We ran PBE on argutite (germanium dioxide) (+1% biaxial strain in the (001) plane) (remark: doubtful) and found that its low-frequency dielectric constant is 16. In experiments on unstrained GeO2 (P42/mnm), the static permittivity is 14.5 (single crystal, in the basal plane, infrared reflectance).
When Sr2MgWO6 (I4/m) (-2.4% biaxial strain in the (001) plane) is calculated with PBE, the low-frequency dielectric constant is 20.
We ran PBE+D3(BJ) on W$_{2}$S$_{3}$Se (P3m1) (at 4.5 GPa) and found that its low-frequency dielectric constant is 13.
When Li$_{4}$PH (I4$_{1}$/a) is calculated with PBE, the low-frequency dielectric constant is 16.
We ran PBE on WTeO$_{6}$ (R$\bar{3}$) (+3% biaxial strain in the (0001) plane) (remark: doubtful) and found that its low-frequency dielectric constant is 37.
When SiGe (R3m) is calculated with PBE (remark: doubtful), the low-frequency dielectric constant is 15.
We ran PBE on SnSi2O6 (C2) (on the lattice of GeSi2O6) and found that its low-frequency dielectric constant is 6.
When MoSnSrO$_{6}$ (P312) (on the lattice of CaSnMoO6) is calculated with PBEsol, the low-frequency dielectric constant is 19.